hexagonal BaMg$_3$ (space group P6$_3$/mmc), (10$\bar{1}$1) surface, film thickness 8.2 Å by r2SCAN+rVV10 (remark: doubtful) → average DOS within approximately ±0.2 eV of the Fermi level 0.874 states/eV per atom
rhombohedral Mg$_3$Y$_4$Bi (space group R$\bar{3}$m), (11$\bar{2}$0) surface, film thickness 13.3 Å by r2SCAN+SOC → average DOS within approximately ±0.2 eV of the Fermi level 0.928 states/eV per atom
CaMgY$_2$, (110) film, thickness: approx. 8 Å, indexing: ordered cell, substitution: Na for outermost Ca by r²SCAN → average DOS within approximately ±0.2 eV of the Fermi level 1.239 states/eV per atom
MnN (space group I4/m), (110) surface, 5.3 Å film by r²SCAN → average DOS within approximately ±0.2 eV of the Fermi level 0.811 states/eV per atom
Au5Zn2Ga2, (001) film, about 10 Å thick (on the ordered crystal's own axes) by r²SCAN (remark: doubtful) → average DOS within approximately ±0.2 eV of the Fermi level 0.251 states/eV per atom
TaSe3 (space group P21/m), sheet, 2 layers by LDA → average DOS within approximately ±0.2 eV of the Fermi level 0.151 states/eV per atom
orthorhombic RhPtGe$_2$ (space group Pmn2$_1$), (010) surface, film thickness 11.1 Å by r²SCAN → average DOS within approximately ±0.2 eV of the Fermi level 0.525 states/eV per atom
tetragonal MgV$_2$Rh$_3$ (space group P4/mmm), (110) surface, film thickness 8.0 Å by HSE (remark: doubtful) → average DOS within approximately ±0.2 eV of the Fermi level 0.537 states/eV per atom
tetragonal Sc$_2$TaNbGe$_2$ (space group P$\bar{4}$m2), (001) surface, film thickness 22.1 Å by HSEsol → average DOS within approximately ±0.2 eV of the Fermi level 0.693 states/eV per atom
CePd2In (space group No. 194) by r²SCAN → average DOS within approximately ±0.2 eV of the Fermi level 1.258 states/eV per atom, spin polarization around the Fermi energy 55.51 %, highest spin magnetic moment among all atomic sites 0.791 μ_B [lab value: ordered moment = 0.11 μB (for Ce, In NMR and NQR in the antiferromagnetic state)]
trigonal CeAl$_2$Ge$_2$ (space group P$\bar{3}$m1), (10$\bar{1}$1) surface, film thickness 9.7 Å by GGA-PBEsol → average DOS within approximately ±0.2 eV of the Fermi level 1.696 states/eV per atom, spin polarization around the Fermi energy 70.57 %, highest spin magnetic moment among all atomic sites 0.827 μ_B
Ir3Rh (space group I4/mmm), (100) surface, 7.6 Å film by GGA-PBEsol → average DOS within approximately ±0.2 eV of the Fermi level 1.537 states/eV per atom
trigonal Pt$_2$Al$_3$ (space group P$\bar{3}$m1) by vdW-DF-cx → average DOS within approximately ±0.2 eV of the Fermi level 0.173 states/eV per atom
Sr$_3$PdCu, (010) film, ≈8-Å-thick layer, indices in the ordered crystal's lattice basis by MS-PBEl → average DOS within approximately ±0.2 eV of the Fermi level 0.625 states/eV per atom
hexagonal Ta$_4$CN$_3$ (space group P$\bar{6}$m2), (11$\bar{2}$0) surface, film thickness 7.4 Å by vdW-DF2 → average DOS within approximately ±0.2 eV of the Fermi level 0.517 states/eV per atom
BaNiSnGe2 (space group I4mm), (100) surface, 9.1 Å film by r²SCAN (remark: doubtful) → average DOS within approximately ±0.2 eV of the Fermi level 0.411 states/eV per atom
MgSc$_2$Ir, (110) film, thickness: approx. 9 Å, indexing: ordered cell, substitution: Ru for outermost Ir by r²SCAN (remark: doubtful) → average DOS within approximately ±0.2 eV of the Fermi level 0.815 states/eV per atom
Co$_5$Pt$_6$Cu, (010) film, thickness ≈ 11 Å, indexed as {110} in the underlying tetragonal cell by HSE (remark: doubtful: the cells may be in different spin or electronic states, so their differences needn't come from the stated change) → average DOS within approximately ±0.2 eV of the Fermi level 0.308 states/eV per atom, spin polarization around the Fermi energy -27.04 %, highest spin magnetic moment among all atomic sites 2.589 μ_B
monoclinic CaIrB (space group C2/m), (100) surface, film thickness 10.5 Å by r2SCAN+SOC → average DOS within approximately ±0.2 eV of the Fermi level 0.335 states/eV per atom
orthorhombic BaCoSi$_2$ (space group Pmmn), (100) surface, film thickness 9.7 Å by LDA → average DOS within approximately ±0.2 eV of the Fermi level 0.803 states/eV per atom
orthorhombic VMo$_2$ (space group Cmcm), (001) surface, film thickness 13.0 Å by r²SCAN → average DOS within approximately ±0.2 eV of the Fermi level 0.755 states/eV per atom
monoclinic Fe$_5$Pt$_5$Pd$_2$ (space group C2/m), (100) surface, film thickness 18.1 Å by GGA-PBEsol → average DOS within approximately ±0.2 eV of the Fermi level 0.873 states/eV per atom, spin polarization around the Fermi energy -42.72 %, highest spin magnetic moment among all atomic sites 3.128 μ_B
tetragonal Zr$_2$Co$_2$Au (space group P4/mbm) by GGA-PBEsol → average DOS within approximately ±0.2 eV of the Fermi level 0.956 states/eV per atom
monoclinic Pt$_2$Ni$_8$Ga (space group C2/m), (110) surface, film thickness 6.9 Å by HISS → average DOS within approximately ±0.2 eV of the Fermi level 0.206 states/eV per atom, spin polarization around the Fermi energy -7.64 %, highest spin magnetic moment among all atomic sites 1.000 μ_B